Simulation summary

Formula  Space group  Case  Method  Remark  net magnetic moment μ [Bohr magnetons per atom]  experimental value
CuInGa4O8  F-43m, #216  -  LDA  -  0.0  -
CaMnSi2O6  R-3, #148  -3% axial strain in the [11-20] direction  LC-ωPBE  -  0.5  -
Co2Al3  I4/mmm, #139  -  rMGGAC  -  0.2  -
Fe5Ga  Cmmm  +0.8% biaxial strain in the (001) plane  HSE06  -  2.4  -
CuV2O4  Fd-3m, #227  -  r2SCAN+rVV10  not the ground state  0.4  -
B2 CoSi  -  +1% axial strain in the [001] direction  PBEsol+SOC  -  0.2  -
Co4Pt5  I4/mmm, #139  -  LDA+SOC  -  0.9  -
L12 MnNi3  Pm-3m  -  TM  -  1.3  saturation moment per atom 1.1 μB (Cu3Au(L1_2) type, ordered, extrapolated to 0 K, highest reported value)
Cu2NiSiO4  P2/m, #10  -1.6% axial strain in the [001] direction  LAK  -  0.2  -
CrRh2  C2/m, #12  -  vdW-DF-cx  -  0.0  -
paramontroseite VO2  -  [001]–[100] shear strain: +1.8%  PBEsol  -  0.3  -
L10 CoPt  -  -  rSCAN  -  1.3  net moment 1.2 μB/atom
FeNi2Ag  R-3m  -  LDA  -  0.9  -
Sr2CoZnO2Se2  P3m1, #156  -1.5% axial strain in the [11-20] direction  r2SCAN  not the ground state  0.4  -
Eu2Fe4AsP3  Amm2, #38  -  HSEsol  -  1.4  -
MnNiIrPt  Pmmm, #47  lattice fixed to that of VNiIrPt  r2SCAN  -  1.1  -